DFT results

With HSEsol, we obtain for rhombohedral Ta<sub>3</sub>Nb<sub>3</sub>Te<sub>2</sub> [R32] (1:1 superlattice) a volume of 17.7 Å³ per atom.
Calculations on Pt2AuZn [P4/mmm] with hybrid DFT (HSE06) yield a volume of 15.4 Å³ per atom.
Calculations on cubic HfTiCr<sub>4</sub> [F-43m] (1:1 superlattice) with hybrid DFT (HSE06) yield a volume of 13.7 Å³ per atom.
With MACE-MPA-0 (machine-learned potential), we obtain for monoclinic Co<sub>2</sub>Zn<sub>2</sub>SnGe [Cm] (2:2 superlattice) a volume of 15.9 Å³ per atom.
Calculations on Au2In2Sn [P3m1] with DFT (PBEsol) yield a volume of 23.8 Å³ per atom.
Calculations on tetragonal HfGeO<sub>4</sub> [I4<sub>1</sub>/amd] with DFT (r2SCAN) yield a volume of 11.5 Å³ per atom. In the lab, HfGeO4 (I41/a) shows a volume of 10.34 Å³/atom (diffraction).
Calculations on tetragonal Zn<sub>4</sub>SSe<sub>3</sub> [I-42m] with DFT (r2SCAN) yield a volume of 21.9 Å³ per atom.
Calculations on YCu3AsP [P-3m1] (2 + 2 superlattice) with PET-MAD-S 1.6 (machine-learned potential) yield a volume of 15.5 Å³ per atom.
Calculations on cubic CaSiO<sub>3</sub> perovskite [Pm-3m] with BLYP yield a volume of 9.6 Å³ per atom. Experiment gives CaSiO3 (P-1) a volume of 13.23 Å³/atom (diffraction).
Calculations on TaCo4Cu [F-43m] with PET-OMat-S (machine-learned potential) yield a volume of 12.0 Å³ per atom.
Calculations on MgMnW2O8 [P-1] (2 + 2 superlattice) with r2SCAN+rVV10 (remark: not the ground state) yield a volume of 11.1 Å³ per atom.
Calculations on tetragonal Zr<sub>2</sub>Mn<sub>2</sub>Co<sub>2</sub>SnPb [P-4m2] (1:1 superlattice) with DFT (r2SCAN) (remark: not the ground state; doubtful: the cells may be in different spin or electronic states, so their differences needn't come from the stated change) yield a volume of 16.9 Å³ per atom.